monoclinic Ge₃Pd₄Si (#6) / MACE-MPA-0 (machine-learned potential) / volume: 16.0 Å³ per atom
monoclinic AlO₃Y (#12) / MACE-MPA-0 (machine-learned potential) / volume: 12.1 Å³ per atom; vs experimental value: AlO3Y (P63/mmc): volume 12.34 Å³/atom (diffraction)
monoclinic Pt₄S₅Se₃ (#6) / PBE+D3(BJ) / volume: 18.3 Å³ per atom
zinc-blende GaN (F-43m), +1% biaxial strain in the (110) plane / Stillinger-Weber (force field) / volume: 11.6 Å³ per atom; vs experimental value: unstrained GaN (P63mc): volume 11.52 Å³/atom (diffraction)